Calculated properties

crystal & symmetry & case & functional & result & measured \\
\hline
gamma-caesium lead triiodide & Pnma, No. 62 & biaxially strained by -0.75% in the (001) plane & DFT-HSE06 & cell parameter a 10.73 Å; b lattice parameter 4.824 Å; c-axis length 18.20 Å; mass per unit volume 5.081 g/cc; average nearest-neighbour interatomic distance 3.334 Å; shortest center-to-vertex distance in the Cs coordination polyhedron 3.949 Å & CsPbI3 (Pnma): a = 10.45, b = 4.796, c = 17.76 Å (295 K, diffraction, on the paper's own axes) \\
Ir2RhS8 & P-1 & - & DFT-r2SCAN & cell parameter a 5.682 Å; b lattice parameter 5.686 Å; c-axis length 5.693 Å; mass per unit volume 6.717 g/cc; average nearest-neighbour interatomic distance 2.215 Å & - \\
Nb6FeBi2 & P-62m & -1.5% biaxial strain in the (11-20) plane & DFT-r2SCAN & cell parameter a 7.477 Å; c-axis length 3.422 Å; mass per unit volume 10.17 g/cc; average nearest-neighbour interatomic distance 2.689 Å; largest Nb–ligand distance in the first coordination shell 3.621 Å; strain along the (112̄0) plane normal 1.934 % & - \\
Na₂SrSe₂ & P3̄m1, No. 164 & biaxially strained by +2% in the (112̄0) plane & DFT-HSE06 & cell parameter a 4.670 Å; c-axis length 7.678 Å; mass per unit volume 3.396 g/cc; average nearest-neighbour interatomic distance 2.937 Å; shortest center-to-vertex distance in the Se coordination polyhedron 2.874 Å; largest Se–ligand distance in the first coordination shell 3.250 Å & - \\